{"formula": "TiVGeSi3", "sg": "C2", "case": "-2.4% uniaxial strain along [100]", "xc": "DFT-PBE", "mean atomic volume [A^3/atom]": 14}
{"formula": "Pd2In3", "sg": "C2/m", "case": "at 0.5 GPa", "xc": "PET-OMat-S (machine-learned potential)", "mean atomic volume [A^3/atom]": 20}
{"formula": "GeSi2N4", "sg": "Imma", "xc": "DFT-PBE", "mean atomic volume [A^3/atom]": 9}
{"formula": "HgZn2SeTe2", "sg": "P3m1", "case": "+4.5% biaxial strain in the (10-10) plane", "xc": "Stillinger-Weber (force field)", "mean atomic volume [A^3/atom]": 30}
{"formula": "PbSn", "sg": "I-4m2", "xc": "DFT-r2SCAN", "mean atomic volume [A^3/atom]": 30}
{"formula": "HgAsSe2", "sg": "R-3m", "xc": "r2SCAN+rVV10", "mean atomic volume [A^3/atom]": 23}
{"formula": "MnFeNi2", "sg": "Imm2", "xc": "PET-OMat-S (machine-learned potential)", "mean atomic volume [A^3/atom]": 11}
{"formula": "InS", "sg": "P6_3/mmc", "case": "started as NiAs type", "experiment": "InS (Pnnm): volume = 23.29 Å³/atom (diffraction)", "xc": "PBE+D3(BJ)", "mean atomic volume [A^3/atom]": 22}
{"formula": "ferroelectric LiTaO3", "sg": "R3c", "experiment": "volume = 10.56 Å³/atom (diffraction)", "xc": "MACE-MPA-0 (machine-learned potential)", "mean atomic volume [A^3/atom]": 11}
{"formula": "VPtSi", "sg": "F-43m", "xc": "DFT-PBE", "mean atomic volume [A^3/atom]": 16}
{"formula": "CoNi3Si8", "sg": "Pmmm", "case": "+1% biaxial strain in the (001) plane", "xc": "DFT-PBE", "mean atomic volume [A^3/atom]": 13}
{"formula": "AlFeO3", "sg": "R3c", "experiment": "AlFeO3 (Pna21): volume = 9.85 Å³/atom (298 K, diffraction)", "xc": "DFT-r2SCAN", "remark": "not the ground state", "mean atomic volume [A^3/atom]": 9}
{"formula": "CoSi", "sg": "P6_3/mmc", "xc": "DFT-PBE", "mean atomic volume [A^3/atom]": 12}
{"formula": "TaGe", "sg": "F-43m", "xc": "PET-OMat-S (machine-learned potential)", "mean atomic volume [A^3/atom]": 25}
{"formula": "TiSi2O6", "sg": "C222", "case": "-1.2% biaxial strain in the (100) plane", "xc": "rigid-ion Morse (force field)", "mean atomic volume [A^3/atom]": 15}
{"formula": "Ta4ZrCN4", "sg": "R3m", "case": "at 7.5 GPa", "xc": "DFT-r2SCAN", "mean atomic volume [A^3/atom]": 11}
{"formula": "ordered Ba0.5Sr0.5Al4", "sg": "Cmmm", "xc": "DFT-PBE", "mean atomic volume [A^3/atom]": 23}
{"formula": "SrSnTi2O6", "sg": "P4/mmm", "case": "at 8 GPa", "xc": "DFT-PBEsol", "mean atomic volume [A^3/atom]": 11}
{"formula": "NiGeSTe", "sg": "R3m", "xc": "DFT-PBEsol", "mean atomic volume [A^3/atom]": 18}
{"formula": "In4NPAs2", "sg": "P1", "case": "P1 order with 58% unlike pairs", "xc": "AM05", "mean atomic volume [A^3/atom]": 24}
{"formula": "ordered Mg0.75Zn0.25O", "sg": "Pmm2", "case": "-1.5% biaxial strain in the (010) plane", "xc": "DFT-PBEsol", "mean atomic volume [A^3/atom]": 11}
{"formula": "Ag2CuSn", "sg": "Pmm2", "xc": "PET-OMat-S (machine-learned potential)", "mean atomic volume [A^3/atom]": 18}
{"formula": "ScPb2NbO6", "sg": "Amm2", "case": "-3% biaxial strain in the (100) plane", "xc": "DFT-PBE", "mean atomic volume [A^3/atom]": 14}
{"formula": "HfSi4CGe4", "sg": "R3m", "xc": "DFT-r2SCAN", "mean atomic volume [A^3/atom]": 19}
{"formula": "Zr2Nb3C2N3", "sg": "Cm", "case": "+1.5% uniaxial strain along [100]", "xc": "PET-OMAD-S (machine-learned potential)", "mean atomic volume [A^3/atom]": 11}
{"formula": "CaGa4O7", "sg": "C2/c", "experiment": "volume = 13.36 Å³/atom (diffraction)", "xc": "PET-OMAD-S+D3(BJ) (machine-learned potential)", "mean atomic volume [A^3/atom]": 13}
{"formula": "InScO3", "sg": "P3m1", "xc": "WC", "mean atomic volume [A^3/atom]": 12}
{"formula": "WMo2VSO7", "sg": "Cm", "xc": "PBE+D3(BJ)", "mean atomic volume [A^3/atom]": 12}
{"formula": "HfZrTi2O8", "sg": "Pmm2", "xc": "DFT-PBEsol", "mean atomic volume [A^3/atom]": 10}
{"formula": "HfVN2", "sg": "P4/mmm", "xc": "MACE-MPA-0 (machine-learned potential)", "remark": "not the ground state", "mean atomic volume [A^3/atom]": 10}
{"formula": "CuGaAsCl", "sg": "I2_12_12_1", "xc": "PBE+D3(BJ)", "mean atomic volume [A^3/atom]": 22}
{"formula": "HfMo3N4", "sg": "P-3m1", "xc": "PET-OMAD-S (machine-learned potential)", "mean atomic volume [A^3/atom]": 10}